{"formula": "MgS2", "sg": "Pa-3, no. 205", "case": "(001) slab, thickness t = 15.2 Å", "xc": "DFT-r2SCAN", "IP [eV]": 5.82}
{"formula": "KLi2AsBr6", "sg": "R-3, no. 148", "case": "(11-20) slab, thickness t = 13.4 Å", "xc": "TASK", "IP [eV]": 7.03}
{"formula": "In6HgTe4", "sg": "P-1, no. 2", "case": "(110) slab, thickness t = 8.1 Å", "xc": "DFT-HSE06", "remark": "doubtful: this k-mesh is coarse for a metal", "IP [eV]": 4.78}
{"formula": "ordered W0.6Mo0.4SSe", "sg": "Cm, no. 8", "case": "sheet, 2 layers thick", "xc": "HISS", "remark": "doubtful", "IP [eV]": 5.64}
{"formula": "IrAsTe", "sg": "Pca21, no. 29", "case": "(010) slab, thickness t = 6.2 Å", "xc": "TASK", "IP [eV]": 5.14}
{"formula": "Ca2MoN3", "sg": "P-1", "case": "(001) surface, 11.8 Å film", "xc": "DFT-PBEsol", "IP [eV]": 4.40}
{"formula": "gadolinium scandate", "sg": "P21/m, no. 11", "case": "(001) slab, thickness t = 12.0 Å", "xc": "DFT-r2SCAN", "IP [eV]": 5.68}
{"formula": "CdSbO2Cl", "sg": "P21/m, no. 11", "case": "(010) slab, thickness t = 6.0 Å", "xc": "DFT-PBEsol", "IP [eV]": 5.96}
{"formula": "RhAsS", "sg": "P213", "case": "(110) surface, 8.1 Å film", "xc": "DFT-PBEsol", "IP [eV]": 4.53}
{"formula": "HgGa2Se2", "sg": "C2/m, no. 12", "case": "(010) slab, thickness t = 3.7 Å", "xc": "TM", "IP [eV]": 5.05}
{"formula": "HfSSe", "sg": "Cm, no. 8", "case": "sheet, 2 layers thick", "xc": "HISS+SOC", "remark": "doubtful", "IP [eV]": 6.59}
{"formula": "ordered Hg0.4Zn0.6Se0.6Te0.4", "sg": "Cm, no. 8", "case": "(010) slab, thickness t = 6.3 Å", "xc": "N12-SX", "IP [eV]": 5.63}
{"formula": "SrIn2I4", "sg": "C2/m, no. 12", "case": "(100) slab, thickness t = 6.1 Å", "xc": "r²SCAN+SOC", "IP [eV]": 5.85}
{"formula": "silver antimony sulfide", "sg": "P4mm, no. 99", "case": "(100) slab, thickness t = 5.5 Å", "xc": "DFT-r2SCAN", "IP [eV]": 5.41}
{"formula": "BaAlSnH", "sg": "P3m1, no. 156", "case": "(11-20) slab, thickness t = 11.4 Å", "xc": "r²SCAN+rVV10", "IP [eV]": 3.94}
{"formula": "Sr3SSe2", "sg": "P-3m1", "case": "(11-20) surface, 6.5 Å film", "xc": "r²SCAN+D3(BJ)-ATM", "IP [eV]": 3.90}
{"formula": "lithium zirconate", "sg": "Cmmm, no. 65", "case": "(100) slab, thickness t = 8.4 Å", "xc": "r²SCAN+rVV10", "IP [eV]": 5.98}
{"formula": "zinc-blende aluminum arsenide", "case": "(110) slab, thickness t = 8.0 Å", "xc": "DFT-r2SCAN", "IP [eV]": 5.66, "experimental value": "AlAs (F-43m): ionisation energy 6 eV"}
{"formula": "SnGeS3", "sg": "P21/c, no. 14", "case": "sheet, 2 layers thick", "xc": "HSE06@PBE", "IP [eV]": 5.91}
{"formula": "Zr2N2O", "sg": "I4/mmm, no. 139", "case": "(100) slab, thickness t = 6.0 Å", "xc": "DFT (LDA)", "IP [eV]": 4.92}
{"formula": "aluminum nitride", "sg": "P42/mnm, no. 136", "case": "(110) slab, thickness t = 13.1 Å", "xc": "DFT-HSE06", "IP [eV]": 6.45, "experimental value": "AlN (P63mc): ionisation energy 9.5 eV (air-exposed epitaxial film, unchanged after sputter and anneal, synchrotron ARUPS)"}
{"formula": "ordered Ga0.2Al0.8P0.4As0.6", "sg": "Imm2, no. 44", "case": "(100) slab, thickness t = 7.9 Å", "xc": "DFT-r2SCAN", "IP [eV]": 5.65}
{"formula": "NaCuC2", "sg": "P4/mmm, no. 123", "case": "(110) slab, thickness t = 13.1 Å", "xc": "r²SCAN+rVV10", "IP [eV]": 5.30}
{"formula": "Cs3Cl2Br", "sg": "P-3m1, no. 164", "case": "(11-20) slab, thickness t = 12.4 Å", "xc": "PBEsol+D3(BJ)", "IP [eV]": 5.07}
{"formula": "Li4ZnN2", "sg": "R-3m, no. 166", "case": "(11-20) slab, thickness t = 5.4 Å", "xc": "DFT (LDA)", "IP [eV]": 4.05}
{"formula": "zinc oxide", "sg": "Pnma, no. 62", "case": "(001) slab, thickness t = 7.8 Å", "xc": "DFT (LDA)", "IP [eV]": 5.75, "experimental value": "ZnO (P63mc): ionisation energy 7.3 eV (n-type, depends on adsorbed gases)"}
{"formula": "SnPt3S8", "sg": "P2/m", "case": "sheet, 3 layers", "xc": "HSE06+D3", "IP [eV]": 6.59}
{"formula": "SrTiO3", "sg": "R-3", "case": "(10-11) surface, 4.4 Å film", "xc": "DFT-PBEsol", "IP [eV]": 4.99, "experimental value": "SrTiO3 (cubic perovskite, Pm-3m): ionisation energy 7.5 eV ((001) face, photoelectron spectroscopy)"}
{"formula": "Ca2CdAsSb", "sg": "Cmc21, no. 36", "case": "(100) slab, thickness t = 8.8 Å", "xc": "DFT-HSE06", "IP [eV]": 3.94}
{"formula": "ZrSe2Br2", "sg": "P-1, no. 2", "case": "sheet, thickness 1 layer", "xc": "SCAN+rVV10", "IP [eV]": 6.14}
{"formula": "ordered Sr0.8Ca0.2Te", "sg": "I4/mmm, no. 139", "case": "(110) slab, thickness t = 13.1 Å", "xc": "N12", "IP [eV]": 4.21}
{"formula": "KCuCl2", "sg": "R-3m, no. 166", "case": "(11-20) slab, thickness t = 9.7 Å", "xc": "HISS", "IP [eV]": 7.09}